First-principles data

Within HSE12, Co2Pt3Ni4 (C2/m, #12) is found to have an average volume per atom of 13.4 A^3/atom. CaCu2S2 (P-3m1, #164) was studied in r2SCAN+D4, where its average volume per atom equals 16.9 A^3/atom. Within DFT (r2SCAN), AuZn (P213) is found to have an average volume per atom of 15.9 A^3/atom. As measured, AuZn (Pm-3m) has a volume of 15.48 Å³/atom (diffraction). Co2Sn3 (P63/mmc, #194) was studied in DFT-PBEsol, where its average volume per atom equals 18.0 A^3/atom. Within DFT (LDA), CsRbAg2S6 (C2, #5) is found to have an average volume per atom of 24.5 A^3/atom. Cr2MoCo5 (Cmmm, #65) was studied in DFT-PBEsol, where its average volume per atom equals 10.9 A^3/atom. Within r2SCAN+rVV10, MgCoGe (P4/nmm, #129) is found to have an average volume per atom of 15.0 A^3/atom. Within MACE-MPA-0 (machine-learned potential), BaSn3 (I4/mmm) is found to have an average volume per atom of 32.5 A^3/atom. In the lab, BaSn3 (P63/mmc) shows a volume of 30.93 Å³/atom (120 K, diffraction). Ta3Te4 (P63/m, #176) was studied in MACE-MPA-0 (machine-learned potential), where its average volume per atom equals 25.8 A^3/atom. HfZrCo2Ni2Zn2 (P-4m2, #115) was studied in PET-OMat-S (machine-learned potential), where its average volume per atom equals 13.9 A^3/atom. Ti5ReMo2 (Pmm2, #25) was studied in HSEsol, where its average volume per atom equals 15.7 A^3/atom. Ba2N6BrCl (Pm, #6) was studied in MACE-MPA-0 (machine-learned potential), where its average volume per atom equals 21.0 A^3/atom.